Compound  Space group  Case  Method  Remark  Result  experiment
NaGeAs  R3m, rhombohedral  -  DFT (LDA)  -  softest optical mode frequency at q = 0 (negative if unstable) 105.9 cm-1  -
SrCaCdAsP  Cmc21  -  DFT-PBEsol  -  V/N 24.8 Å^3/atom  -
Nb₂AlC  R3̄m, rhombohedral  -  DFT-HSE06  -  electronic density of states near the Fermi level (within about 0.2 eV) 0.441 states/eV per atom; average electron speed at the Fermi level 5.030 10⁵ m/s  -
NbSbP₂O₁₀  P4mm, tetragonal  biaxial ε∥ = -0.8%, (001) plane  DFT-HSE06  -  calculated energy gap 3.44 eV  -
CdAl₂O₄  Pnma, orthorhombic  -  DFT-PBEsol  -  softest optical mode frequency at q = 0 (negative if unstable) 73.22 cm-1; direction-averaged optical dielectric constant 4.117; n_avg (long-wavelength limit, mean over directions) 2.029  -
Cd₂Be₂S₃Se  R3m, rhombohedral  -1.5% [11̄00] uniaxial strain  sX-LDA  -  calculated minimum vertical band gap 2.143 eV  -
MgGa₂SiN₄  I4̄2m, tetragonal  biaxial ε∥ = -3%, (001) plane  PBEsol+D3(BJ)  -  calculated minimum vertical band gap 3.214 eV  -
cubic BAs  F-43m  +3% uniaxial strain along [001], other dimensions held  DFT-r2SCAN  -  E(ε) − E(0) 10.85 meV per atom; axial stress under uniaxial loading (tensile positive) 8.364 GPa  -
WMoRu₄Ir₂  Amm2, orthorhombic  -  PET-OMAD-S (machine-learned potential)  -  heat of formation -0.22 eV atom⁻¹  -
La₄In₄SeS  C2/m, monoclinic  -  DFT-HSE06  -  electronic density of states near the Fermi level (within about 0.2 eV) 0.230 states/eV per atom  -
In₄P₂NSb  P3m1, trigonal  -  DFT-HSE06  -  calculated energy gap 0.00 eV  -
CoNi₂Ga  P4/mmm, tetragonal  -1% [001] uniaxial strain  DFT-r2SCAN  -  softest optical mode frequency at q = 0 (negative if unstable) 177.3 cm-1  -
Pb3Ge5  Pmm2  on the lattice of Sn3Ge5  DFT-r2SCAN  without LO-TO splitting  highest-frequency Γ mode without LO–TO splitting 271 cm-1  -
Cd₄SSe₂Te  R3m, rhombohedral  -  HISS  -  electron effective mass 0.14 mₑ  -
Hf3SnO8  I-42m  -  DFT-r2SCAN  -  calculated energy gap 4.45 eV  -
ZrGe₂O₆  P3̄1m, trigonal  [112̄0]–[0001] shear strain: +2.25%  HISS+SOC  -  calculated energy gap 6.20 eV  -
Al2Te3  Cm  -  DFT (LDA)  -  V/N 30.5 Å^3/atom  -
SiGe  P6̄m2, hexagonal  -  DFT (LDA)  -  V/N 20.6 Å^3/atom  -
SrAg₂S₂  I4₁/amd, tetragonal  +2% axial strain along [110] at fixed cross-section  DFT-r2SCAN  -  E(ε) − E(0) 1.522 meV per atom; axial stress under uniaxial loading (tensile positive) 1.004 GPa  -
HgInNO  Pmc2₁, orthorhombic  -  DFT-r2SCAN  -  V/N 16.7 Å^3/atom  -
MgCd₃Hg₂S₆  P3m1, trigonal  -  r2SCAN+D3(BJ)-ATM+SOC  -  hole eff. mass (directional harmonic avg.) 0.436 mₑ  -
Sn₂CN₄  Aea2, orthorhombic  +2.4% axial strain along [001] at fixed cross-section  DFT-r2SCAN  -  softest optical mode frequency at q = 0 (negative if unstable) 36.38 cm-1; direction-averaged optical dielectric constant 4.060; n_avg (long-wavelength limit, mean over directions) 2.015  -
Si₃C  C2/m, monoclinic  biaxial ε∥ = +0.75%, (001) plane  DFT-HSE06  -  calculated energy gap 0.00 eV  -
RuGe2  I4/mcm  -  GAM  -  V/N 15.5 Å^3/atom  -
Zr3S5Se  Cm  -  PET-MAD-S 1.6+D3(BJ) (machine-learned potential)  -  softest optical mode frequency at q = 0 (negative if unstable) 63.29 cm-1  -
FeB₂  Pmmn, orthorhombic  -  DFT-PBEsol  -  V/N 7.5 Å^3/atom  FeB2 (P6/mmm): volume = 8.12 Å³/atom (diffraction)
BaPtGa  P4/nmm, tetragonal  -  HISS  -  calculated energy gap 0.00 eV  -
Rb₂SCl₆  Fm3̄m, cubic  -  mTASK  -  hole eff. mass (directional harmonic avg.) 2.590 mₑ  -
Gd₃ScO  Pm3̄m, cubic  at 6 GPa  SevenNet-0 (machine-learned potential)  not the ground state  softest optical mode frequency at q = 0 (negative if unstable) -84.63 cm-1  -
TiNb₂Mo  F4̄3m, cubic  -  DFT-HSE06  -  heat of formation 0.04 eV atom⁻¹  -
Sr₂ZnO₃  Imm2, orthorhombic  -  DFT-r2SCAN  doubtful: two programs disagree under PBEsol  calculated minimum vertical band gap 1.860 eV  -
La₂Mn₂O₃Te₂  I4/mmm, tetragonal  (100) biaxial strain, ε∥ = -2.4%, ε⊥ = 0  TPSS  -  maximum local spin moment 4.093 μ_B  -